{"formula": "rock-salt cadmium oxide", "xc": "r²SCAN", "atomic volume [Å^3/atom]": 13.2, "measured": "volume 12.94 Å³/atom (diffraction)"}